rigid-ion Morse (force field) predicts that Zn2SnSiO6 (space group R3) has a bulk modulus B0 of 218 GPa.

Tersoff (force field) gives SiGe7 (space group P-43m) a bulk modulus B0 of 78 GPa.

PET-OMat-S (machine-learned potential) gives Ti6CN5 (space group C2/m) a bulk modulus B0 of 269 GPa.

PBEsol predicts that Sn3Si5 (tin silicide) (space group P-43m) has a bulk modulus B0 of 67 GPa.

MACE-MPA-0 (machine-learned potential) predicts that ZnCdIn4O8 (zinc cadmium indium oxide) (space group F-43m) has a bulk modulus B0 of 130 GPa.

SevenNet-l3i5+D3(BJ) (machine-learned potential) gives Sn3ZnO4 (tin zinc oxide) (space group Pmm2) a bulk modulus B0 of 31 GPa.

PET-OMAD-S (machine-learned potential) predicts that W3AlC2 (tungsten aluminum carbide) (space group P6_3/mmc) has a bulk modulus B0 of 236 GPa.

PET-OMAD-S+D3(BJ) (machine-learned potential) predicts that Pb2Cs2IBr5 (space group I4/mmm) has a bulk modulus B0 of 22 GPa.

MACE-MPA-0 (machine-learned potential) predicts that Si3C2Ge (space group P3m1) has a bulk modulus B0 of 97 GPa.

GFN1-xTB (tight binding) predicts that 3R-molybdenum disulfide (space group R3m) (remark: doubtful: it relaxed to a cell whose proportions differ from the given one's by over 8%) has a bulk modulus B0 of 53 GPa. As measured, MoS2 (R3m) has a bulk modulus of 49 GPa (3-layer polytype, powder, 300 K, synchrotron X-ray diffraction).

PET-MAD-S 1.6 (machine-learned potential) predicts that Si7Ge2C2Sn3 (space group Cm) has a bulk modulus B0 of 82 GPa.

PBEsol predicts that CoAgCu2 (space group P-6m2) has a bulk modulus B0 of 160 GPa.

SevenNet-0 (machine-learned potential) gives NaLiTaNbO6 (space group R3) a bulk modulus B0 of 92 GPa.

PBEsol gives Sc3In2N5 (scandium indium nitride) (space group C2/m) a bulk modulus B0 of 198 GPa.

PBEsol gives Na3In2CoO6 (sodium indium cobalt oxide) (space group C2/m) a bulk modulus B0 of 110 GPa.

SevenNet-l3i5 (machine-learned potential) predicts that SnSi3O8 (space group P2) has a bulk modulus B0 of 235 GPa.

SevenNet-l3i5 (machine-learned potential) predicts that the Ir-Co compound IrCo2 (space group Immm) has a bulk modulus B0 of 225 GPa.

rigid-ion Morse (force field) predicts that Mg4ZnO5 (space group C2/m) has a bulk modulus B0 of 172 GPa.

PET-OMat-S+D3(BJ) (machine-learned potential) gives Zn3CdS2Se2 (space group P3m1) a bulk modulus B0 of 64 GPa.

MACE-MPA-0 (machine-learned potential) gives lanthanum arsenate (space group I4_1/amd) a bulk modulus B0 of 110 GPa.

PBEsol predicts that RuRhAl2 (space group P4/mmm) has a bulk modulus B0 of 217 GPa.

PET-OMat-S (machine-learned potential) gives Zr3TiCo4Sb4 (zirconium titanium cobalt antimonide) (space group P-43m) a bulk modulus B0 of 133 GPa.

PET-OMat-S (machine-learned potential) gives TaWMo3P5 (space group P3m1) a bulk modulus B0 of 212 GPa.

PBE gives HfSnGeSiO8 (space group P2) a bulk modulus B0 of 210 GPa.

MACE-MPA-0 (machine-learned potential) predicts that fcc scandium has a bulk modulus B0 of 49 GPa. Measurements on Sc (α, hcp, P63/mmc) find a bulk modulus of 56.7 GPa (300 K).

PBEsol gives AgBiOTe (space group P4/nmm) a bulk modulus B0 of 76 GPa.

PET-OMat-S (machine-learned potential) predicts that the Li-Ag compound LiAg (space group R-3m) has a bulk modulus B0 of 39 GPa.

PBEsol gives VLu2AsO8 (space group I-4m2) a bulk modulus B0 of 146 GPa.

LDA gives ScInN2 (space group P4/mmm) a bulk modulus B0 of 199 GPa.

SevenNet-l3i5 (machine-learned potential) gives GaAl6BP8 (space group F-43m) a bulk modulus B0 of 95 GPa.

LDA predicts that Pb3SnSe2Te2 (space group I4/mmm) has a bulk modulus B0 of 54 GPa.

EAM (force field) gives the Pt-Ni compound Pt4Ni3 (space group Cm) a bulk modulus B0 of 218 GPa.